First-principles data

rhombohedral Al3 Hf1 Ni4 (#166), neutral nickel vacancy defect (next to 5 Al, 3 Hf and 6 Ni), supercell of 32 atoms by DFT (r2SCAN) → mean outward shift of the defect site's first shell of neighbours -0.012 Å, largest shift of a host atom 0.189 Å
tetragonal K2 Ni1 O2 (#139), (110)-oriented surface, 11.1 Å thick film by DFT (PBEsol) → electron affinity 3.1 eV
chalcopyrite silver aluminium sulfide (#122), ruthenium atom occupying a silver lattice site, sublattice concentration 1/10 by hybrid DFT (HSE06) → theoretical widest gap near the Fermi level 2.065 eV, theoretical gap between filled and empty levels 2.065 eV, net spin moment of the cell 3 μB, largest spin moment on one atom 2.214 μB; vs observed: undoped AgAlS2 (I-42d): band gap = 3.13 eV (single crystal, room-temperature gap)
TiRu2Ni2Al3 (Cm) by HISS → density of states within about 0.4 eV of the Fermi level 0.290 states/eV per atom
monoclinic Pd1 Pt1 Ti10 (#12) by DFT (PBEsol) → volume 16 Å³/atom
trigonal Cd2 Mg2 S3 Te1 (#156), (11-20)-oriented surface, 4.2 Å thick film by PET-OMat-S (machine-learned potential) → surface energy 0.3 J/m2
In2 Sb4 Se4 Te5, germanium atom occupying an antimony lattice site (site 3 of 4) in a sheet, 25% Ge doping by DFT (r2SCAN) → lattice constant a 4.086 Å, lattice constant b 21.97 Å, height between the outermost atoms 7.140 Å, mean distance from the doped site to its 6 nearest neighbours 2.936 Å, change in area per atom -1.490 %
orthorhombic Mo3 Se4 Te4 W1 (#25), tantalum atom occupying a molybdenum lattice site (site 3 of 3), sublattice concentration 1/6 by rVV10 (remark: doubtful: the moment doesn't fit the electron count, so bands are partly filled on this k-mesh) → net spin moment of the cell 0.802 μB, largest spin moment on one atom 0.200 μB
monoclinic Bi1 Ca1 O3 (#14), (010)-oriented surface, 6.0 Å thick film by hybrid DFT (HSE06) → theoretical smallest direct gap 2.400 eV
hexagonal Ga4 Mg1 Sr1 (#191) by SevenNet-0 (machine-learned potential) → shear modulus (Hill average) 7.97 GPa, Young's modulus (Hill average) 22.30 GPa, elastic constant C11 48.73 GPa, elastic constant C12 34.09 GPa, elastic constant C13 29.92 GPa, elastic constant C33 45.94 GPa
hexagonal In2 Mg6 Zn1 (#189) by hybrid DFT (HSE06) → density of states within about 0.2 eV of the Fermi level 0.386 states/eV per atom
tetragonal Ag1 Mg5 Sn4 (#123), (110)-oriented surface, 9.4 Å thick film by hybrid DFT (HSE06) → work function 3.8 eV
orthorhombic Br2 Cl6 Cs1 Ge2 Rb3 (#38) by DFT (r2SCAN) (remark: doubtful) → mean electron mass 0.26 m_e
triclinic C2 In12 N1 P3 (#1) by DFT (r2SCAN) → energy of formation 0.2 eV/atom
Ni3Ti-type TiPd3, molybdenum atom occupying a titanium lattice site (site 2 of 2), sublattice concentration 1/12 by SevenNet-0 (machine-learned potential) → substitution energy 2.0 eV
tetragonal Co3 Ir2 (#139) by DFT (r2SCAN) (remark: doubtful) → energy of formation 0.0 eV/atom
cubic Pt1 Rh1 Si1 (#216), iridium atom occupying a platinum lattice site, sublattice concentration 1/8 by hybrid DFT (HSE06) → substitution energy 0.5 eV
Ba2SrTiAl2O9 (P-3m1) by DFT (r2SCAN) → energy of formation -3.0 eV/atom
rhombohedral Bi2 Po2 Se1 (#166), neutral polonium-on-selenium antisite, 35 atoms per supercell, pure elements as reference by HSE06+D3(BJ) (remark: doubtful: it includes the strain energy of another functional's geometry) → defect formation energy 0.8 eV
orthorhombic Pd3 S1 (#63), antimony atom occupying a palladium lattice site (9-fold site), sublattice concentration 1/24 by DFT (PBEsol) → substitution energy 0.6 eV
monoclinic molybdenum oxytrichloride (#14), niobium atom occupying a molybdenum lattice site, sublattice concentration 1/8 by PBEsol0 → theoretical widest gap near the Fermi level 3.246 eV, theoretical gap between filled and empty levels 3.246 eV, net spin moment of the cell 7 μB, largest spin moment on one atom 0.465 μB
hexagonal Au1 O2 Rh1 (#194), neutral gold interstitial, 32 atoms per supercell, pure elements as reference by DFT-LDA (remark: doubtful: it includes the strain energy of another functional's geometry) → defect formation energy 5.3 eV
trigonal In2 Pd4 Ti3 (#164), (10-10)-oriented surface, 15.4 Å thick film by DFT (r2SCAN) → mean distance to the nearest neighbour 2.683 Å, distance between the film's outermost nuclei 14.11 Å, shortest distance between two atoms 2.621 Å
trigonal Cd6 S9 Se1 Te2 Zn6 (#157) by MACE-MPA-0 (machine-learned potential) → transverse speed of sound in a polycrystal 2.028 km/s, elastic Debye temperature 231.5 K
tetragonal Pd9 W1 Zn2 (#123), gold atom occupying a palladium lattice site (site 3 of 4), 11.1% Au doping by DFT (r2SCAN) → density of states within about 0.4 eV of the Fermi level 0.464 states/eV per atom
orthorhombic Hf2 Si2 Ta1 Zr1 (#42), tungsten atom occupying a hafnium lattice site, sublattice concentration 1/12 by DFT (r2SCAN) → substitution energy 1.2 eV
rhombohedral Mg1 Rh4 Sb2 Y1 (#166), (11-20)-oriented surface, 11.1 Å thick film by hybrid DFT (HSE06) → work function 3.9 eV
tetragonal Rh9 W2 Zn1 (#123) by DFT (PBEsol) → density of states within about 0.4 eV of the Fermi level 0.760 states/eV per atom
tetragonal C1 Si7 (#121), (100)-oriented surface, 12.9 Å thick film by r2SCAN+rVV10 → electron affinity 4.8 eV
triclinic Co3 Fe2 Ni4 Pt3 (#2) by EAM (force field) → shear modulus (Hill average) 52.41 GPa, Young's modulus (Hill average) 144.0 GPa, highest zone-centre vibration of the computed cell 290.5 cm⁻¹, energy of mixing from FePt3Ni2 and FeCo3Ni2 in the P-1 structure -47.74 meV/atom, Poisson's ratio (Hill average) 0.373, longitudinal speed of sound in a polycrystal 4.439 km/s
tetragonal Ta3 W4 (#139) by PET-MAD-S 1.6 (machine-learned potential) → bulk modulus 189 GPa
orthorhombic Ca2 Pt3 Si4 Ti1 (#21) by DFT (r2SCAN) → density of states within about 0.4 eV of the Fermi level 0.449 states/eV per atom